DFT results

hexagonal LiO (P6_3/mmc, No. 194) (uniaxially strained by +1.5% along [1-100], zero transverse strain) was studied in HSE06+BSE, where its binding energy of the lowest direct exciton equals 2.576 eV.

Within HSEsol, LaAuZnSb2 (P3m1, No. 156) is found to have a theoretical band gap of 0.2 eV.

Within HSEsol, Au2InBi (P4/mmm, No. 123) (remark: doubtful: the k-mesh, or the interpolation on it, may be too coarse) is found to have a density of states within about 0.2 eV of the Fermi level of 0.416 states/eV per atom and a mean Fermi velocity of 9.603 10⁵ m/s.

Within DFT (PBEsol), Ga5N2P2As (Imm2) (+2% uniaxial strain along [010]) is found to have an energy relative to the unstrained cell of 3.170 meV/atom and a uniaxial stress, positive in tension of 3.042 GPa.

Within r2SCAN meta-GGA, Rh8FeCo (Cmmm, No. 65) is found to have a lattice constant a of 3.805 Å, a lattice constant b of 18.58 Å, a lattice constant c of 3.806 Å, a density of 11.58 g/cm³ and a mean distance to the nearest neighbour of 2.631 Å.

PtCu3Al3 (R3m) was studied in HSE06 hybrid DFT, where its density of states within about 0.2 eV of the Fermi level equals 0.248 states/eV per atom.

Within LC-ωPBE, HgMgSeTe (Pmn2_1, No. 31) is found to have a theoretical band gap of 5.6 eV.

EuNi4Sb2 (R-3m) was studied in DFT (PBEsol), where its formation energy equals -0.4 eV per atom.

Within PBEsol+SOC, Ru7Si2O12 (C2/c, No. 15) is found to have a density of states within about 0.4 eV of the Fermi level of 0.633 states/eV per atom.

Within PET-OMat-S (machine-learned potential), LaCr12 (I4/mmm, No. 139) is found to have a shear modulus (Hill average) of 40.09 GPa, a Young's modulus (Hill average) of 111.0 GPa, an elastic constant C11 of 213.2 GPa, an elastic constant C12 of 146.5 GPa, an elastic constant C13 of 122.6 GPa and an elastic constant C33 of 227.0 GPa.

Within PET-OMat-S (machine-learned potential), V7Cu (I4/mmm, No. 139) (remark: without LO-TO splitting) is found to have a highest zone-center phonon frequency of 271 cm⁻¹.

Within HSE06 hybrid DFT, La2RhIn4Ge2 (I4/mmm, No. 139) is found to have a density of states within about 0.2 eV of the Fermi level of 0.328 states/eV per atom.

Pt3Al (I4/mmm, No. 139) was studied in DFT (PBEsol), where its reflectance at 589 nm equals 61.87 %, its refractive index at 589 nm equals 3.332, its extinction coefficient at 589 nm equals 4.024, its refractive index at 193 nm equals 1.975 and its extinction coefficient at 193 nm equals 1.436.

Cd3S2Te (Cm, No. 8) (+1.5% equibiaxial strain in (001)) was studied in PBE0-1/3, where its theoretical smallest direct gap equals 2.596 eV.

Within DFT (PBEsol), SrH4O2Br2 (C2/m, No. 12) is found to have a formation energy of -1.5 eV per atom. Experiment gives SrH4O2Br2 (phase not stated) a formation enthalpy of -1330 kJ/mol, or -1.53 eV/atom (single crystal).

LiTaPtZn (F-43m, No. 216) was studied in HSE12s, where its volume equals 14 Å³ per atom.

Ca2Co2O5 (P4/mmm, No. 123) was studied in PBEsol+SOC (remark: not the ground state; doubtful), where its density of states within about 0.2 eV of the Fermi level equals 0.879 states/eV per atom and its largest spin moment on one atom equals 1.227 μB.

MoWCoNi2Si4 (C2, No. 5) was studied in r2SCAN meta-GGA, where its shortest distance from Co to its first shell of neighbours equals 2.282 Å and its longest distance from Co to its first shell of neighbours equals 2.540 Å.

Within SevenNet-0 (machine-learned potential), Cd2Bi2O7 (C2/m, No. 12) is found to have a volume of 18 Å³ per atom.

Within DFT (PBEsol), CoNi2Si4 (R-3m, No. 166) is found to have a formation energy of -0.5 eV per atom.

Within DFT (PBEsol), TaTi2 (Fd-3m, No. 227) is found to have a density of states within about 0.2 eV of the Fermi level of 1.822 states/eV per atom, a spin polarisation near the Fermi level of 5.88 % and a largest spin moment on one atom of 0.493 μB.

Within r²SCAN+rVV10, Pb3CdSe4 (R-3m, No. 166) is found to have an elastic Debye temperature of 194.0 K.

BeMg3Te4 (P-4m2, No. 115) was studied in SevenNet-0 (machine-learned potential), where its volume equals 31 Å³ per atom.

W2ReSSe5 (Cm, No. 8) was studied in r²SCAN+D3(BJ), where its mean distance from the W site to its 6 nearest neighbours equals 2.512 Å.

cubic GeTe (Fm-3m, No. 225) (at p = 4 GPa) was studied in PET-OMat-S (machine-learned potential), where its volume equals 25 Å³ per atom. When GeTe (Fm-3m) at ambient pressure is measured, the volume is 27.27 Å³/atom (diffraction).

C8H20AuF6N4P (C2/m) (at 3 GPa) was studied in r²SCAN+D3(BJ) (remark: doubtful), where its hole mass (harmonic mean over directions) equals 2.674 m_e.

Within r²SCAN+rVV10, MnRe2O8 (P-3m1, No. 164) (+1% equibiaxial strain in (0001)) (remark: not the ground state) is found to have a volume of 16 Å³ per atom.

Ca3N2 (P-3m1, No. 164) was studied in SOGGA, where its volume equals 17 Å³ per atom.

Au7Ag2In2 (Immm, No. 71) was studied in DFT (PBEsol), where its formation energy equals -0.1 eV per atom.

Within HSE06 hybrid DFT, Zn6STe5 (P3m1, No. 156) is found to have a volume of 27 Å³ per atom.

Sn3Si (Imm2, No. 44) was studied in r2SCAN meta-GGA, where its theoretical band gap equals 0.0 eV.

Pb3Ni2O5 (Cmmm, No. 65) was studied in rev-vdW-DF2, where its density of states within about 0.2 eV of the Fermi level equals 0.555 states/eV per atom and its largest spin moment on one atom equals 0.234 μB.